Crystal & Symmetry & Case & Functional & Remark & Result & experiment \\
\hline
Hf5C2N3 & #139 & - & LDA & - & electronic density of states near the Fermi level (within about 0.2 eV) 0.237 states/eV per atom & - \\
Al2PtTi & #225 & - & PBE & - & electronic density of states near the Fermi level (within about 0.2 eV) 0.675 states/eV per atom; mean magnitude of the group velocity on the Fermi surface 2.920 10⁵ m/s; spin polarization around the Fermi energy 64.99 %; highest spin moment of any atom 1.329 Bohr magnetons & - \\
Al2Cr3TiC2 & #156 & - & r²SCAN+rVV10 & - & electronic density of states near the Fermi level (within about 0.2 eV) 0.537 states/eV per atom & - \\
Pd6Ge2Si & #189 & biaxially strained by +2.4% in the (0001) plane & PBEsol & - & electronic density of states near the Fermi level (within about 0.2 eV) 0.259 states/eV per atom & - \\
Ni4Pt & #166 & biaxially strained by +1% in the (0001) plane & PBE & - & electronic density of states near the Fermi level (within about 0.2 eV) 1.674 states/eV per atom; spin polarization around the Fermi energy -78.13 %; highest spin moment of any atom 0.734 Bohr magnetons; mean in-plane normal stress in the tension-positive convention 3.950 GPa & - \\
Al3Cu2Pt & #42 & - & PBEsol & - & electronic density of states near the Fermi level (within about 0.2 eV) 0.348 states/eV per atom & - \\
Ni & #225 & biaxially strained by +1.6% in the (111) plane & PBEsol & - & electronic density of states near the Fermi level (within about 0.2 eV) 1.777 states/eV per atom; mean magnitude of the group velocity on the Fermi surface 2.725 10⁵ m/s; spin polarization around the Fermi energy -79.59 %; highest spin moment of any atom 0.635 Bohr magnetons & unstrained Ni (Fm-3m): ordered moment 0.6 μB (for Ni, reduced to saturation at 0 K) \\
Pd4GeSn & #187 & - & PBE & - & electronic density of states near the Fermi level (within about 0.2 eV) 0.465 states/eV per atom & - \\
SnSi2Ge3 & #156 & under uniaxial strain of +1% in the [0001] direction & optB88-vdW & - & electronic density of states near the Fermi level (within about 0.2 eV) 0.037 states/eV per atom & - \\
YCu & Pm-3m & - & PBE & - & electronic density of states near the Fermi level (within about 0.2 eV) 0.597 states/eV per atom; mean magnitude of the group velocity on the Fermi surface 5.736 10⁵ m/s & - \\
PbZnCu2S4 & #121 & - & WC & - & electronic density of states near the Fermi level (within about 0.2 eV) 0.282 states/eV per atom & - \\
Zr5C2N3 & #166 & - & PBEsol & doubtful & electronic density of states near the Fermi level (within about 0.2 eV) 0.249 states/eV per atom & - \\
Mn2FeCo & Pmm2 & - & PBEsol & doubtful & electronic density of states near the Fermi level (within about 0.2 eV) 1.103 states/eV per atom; mean magnitude of the group velocity on the Fermi surface 2.838 10⁵ m/s & - \\
Be2Si & Fm-3m & -1% biaxial strain in the (001) plane & PW91 & - & electronic density of states near the Fermi level (within about 0.2 eV) 0.132 states/eV per atom & - \\
Co2CuGe2 & #51 & biaxially strained by +1.6% in the (100) plane & LDA & - & electronic density of states near the Fermi level (within about 0.2 eV) 0.722 states/eV per atom; spin polarization around the Fermi energy -7.36 %; highest spin moment of any atom 0.148 Bohr magnetons & - \\
GaSbSe3 & #160 & at 8 GPa & TPSS & - & electronic density of states near the Fermi level (within about 0.2 eV) 0.511 states/eV per atom & - \\
SnNbBa2O6 & #123 & - & BLYP & doubtful & electronic density of states near the Fermi level (within about 0.2 eV) 0.100 states/eV per atom & - \\
ZnAgPt2 & #47 & biaxially strained by -1% in the (100) plane & PBEsol & - & electronic density of states near the Fermi level (within about 0.2 eV) 0.336 states/eV per atom; mean magnitude of the group velocity on the Fermi surface 8.089 10⁵ m/s; elastic strain energy 2.632 meV atom⁻¹; mean in-plane normal stress in the tension-positive convention -2.886 GPa & - \\
bcc Na & - & - & PBE & - & electronic density of states near the Fermi level (within about 0.2 eV) 0.457 states/eV per atom; mean magnitude of the group velocity on the Fermi surface 10.87 10⁵ m/s; GH 2.72 GPa; Young's modulus (Voigt–Reuss–Hill average) 7.30 GPa; single-crystal elastic constant C11 8.59 GPa; single-crystal elastic constant C12 7.26 GPa & shear modulus 1.7 GPa (295 K, acoustic), Young's modulus 6.8 GPa (bcc, 298 K), C11 7.4 GPa (bcc, single crystal, 300 K, adiabatic), C12 6.2 GPa (bcc, 298 K) \\
HfAgSn & P-62m & - & rSCAN & - & electronic density of states near the Fermi level (within about 0.2 eV) 0.757 states/eV per atom & - \\
Co3Cu3Sn2 & R3m & on the lattice of Co3Au3Sn2 & LDA & - & electronic density of states near the Fermi level (within about 0.2 eV) 0.874 states/eV per atom; spin polarization around the Fermi energy -42.81 %; highest spin moment of any atom 1.444 Bohr magnetons & - \\
MgGeAs2 & #166 & - & r2SCAN & - & electronic density of states near the Fermi level (within about 0.2 eV) 0.509 states/eV per atom; mean magnitude of the group velocity on the Fermi surface 6.176 10⁵ m/s & - \\
Pb2HgH6 & I4/mmm & - & PBEsol & - & electronic density of states near the Fermi level (within about 0.2 eV) 0.172 states/eV per atom & - \\
ZrHfN2 & #187 & - & WC & - & electronic density of states near the Fermi level (within about 0.2 eV) 0.284 states/eV per atom; mean magnitude of the group velocity on the Fermi surface 5.690 10⁵ m/s & - \\